Simulation summary

MgYGaSnN4 [Pm]; PBEsol; average volume per atom 14.2 A^3/atom
Sr2ZrGeO6 [Fm-3m]; PBEsol (remark: without LO-TO splitting); highest optical phonon frequency at Γ 826 cm⁻¹
OsRh3B8 [Amm2]; SevenNet-l3i5 (machine-learned potential) (remark: without LO-TO splitting); highest optical phonon frequency at Γ 830 cm⁻¹
BIn2N5Sc2 [R3m, #160]; PBEsol; D_calc 6.290 g cm⁻³; average nearest-neighbor distance ⟨d_NN⟩ 2.165 Å; a-axis lattice constant 3.116 Å; c-axis lattice parameter 37.72 Å; mean distance d_avg of the 6 nearest atoms from the B site 2.022 Å
AuSn2 [Fm-3m]; PBE; N(E) within ~0.2 eV of E_F 0.572 states/eV per atom; mean Fermi speed 9.323 10⁵ m/s
Ba2O6TiZr [P4mm, #99], input geometry with Cm symmetry; PBE; D_calc 5.902 g cm⁻³; average nearest-neighbor distance ⟨d_NN⟩ 2.159 Å; a-axis lattice constant 5.810 Å; c-axis lattice parameter 4.249 Å; minimum pair distance r_min around Ti sites 1.804 Å
N2O3Zr3 [Cmcm, #63], [001] axis strained uniaxially by +0.5%; PET-OMAD-S (machine-learned potential); average volume per atom 14.1 A^3/atom
InN2Y [R3m, #160]; PBEsol (remark: without LO-TO splitting); highest optical phonon frequency at Γ 559 cm⁻¹
C [R-3m, #166], R-3m starting geometry (form 2); GFN1-xTB (tight binding); average volume per atom 8.6 A^3/atom [measured: C (Fd-3m): volume = 5.67 Å³/atom (diffraction)]
MoO6Re [Cmmm, #65], (100) in-plane biaxial strain of -1.5%; PET-MAD-S 1.6 (machine-learned potential); strain energy 9.545 meV atom⁻¹; avg. in-plane stress (+ = tension) -7.195 GPa
CoNi2PdSi8 [Cm, #8], (010) in-plane biaxial strain of +1.6%; r2SCAN (remark: doubtful); strain energy 5.874 meV atom⁻¹
Zn2SSe [R3m], +2.25% uniaxial strain along [1-100], other dimensions held; Stillinger-Weber (force field); strain energy 4.079 meV atom⁻¹; uniaxial stress (+ tensile, − compressive) 2.669 GPa